tetragonal In in I4/mmm, no. 139 (+1.5% biaxial strain parallel to (110)) was studied in DFT-PBEsol, where its volume equals 25.5 Å³/atom. Experimentally, unstrained In (I4/mmm) has a volume of 26.02 Å³/atom (diffraction).
trigonal ordered Sc0.5Al0.5N in P3m1, no. 156 (-3% biaxial strain parallel to (0001)) was studied in DFT-PBEsol, where its volume equals 11.9 Å³/atom.
Within DFT-PBE, Ag2InAu in P4/mmm is found to have a volume of 19.0 Å³/atom.
Within PET-OMat-S (machine-learned potential), rock-salt PbSe (ε_[001] = +4.5%, uniaxial) is found to have a volume of 31.1 Å³/atom. When unstrained PbSe (Fm-3m) is measured, the volume is 28.67 Å³/atom (298 K, diffraction).
Within DFT-PBEsol, HfZr2CN2 in P-3m1 is found to have a volume of 12.0 Å³/atom.
cubic LaLu3S4 in Pm-3m, no. 221 was studied in PET-OMat-S (machine-learned potential), where its volume equals 21.1 Å³/atom.
zinc-blende GaP in F-43m, no. 216 (+1.6% biaxial strain parallel to (001)) was studied in DFT-PBEsol, where its volume equals 20.4 Å³/atom. Measurements on unstrained GaP (F-43m) find a volume of 20.24 Å³/atom (diffraction).
tetragonal ordered Ga0.5Al0.5Sb in P-4m2, no. 115 (+0.75% biaxial strain parallel to (001)) was studied in DFT-PBEsol, where its volume equals 29.2 Å³/atom.
Within DFT-PBEsol, cubic BAs in F-43m (-1.5% uniaxial strain along [110]) is found to have a volume of 13.5 Å³/atom. Experimentally, unstrained BAs (F-43m) has a volume of 13.63 Å³/atom (diffraction).
Within DFT-PBE, cubic Zn4S3O in P-43m, no. 215 is found to have a volume of 17.9 Å³/atom.
MoZr3N4 in P-6m2 was studied in DFT (LDA), where its volume equals 11.1 Å³/atom.
AuBiIn in F-43m was studied in PET-OMat-S (machine-learned potential), where its volume equals 27.4 Å³/atom.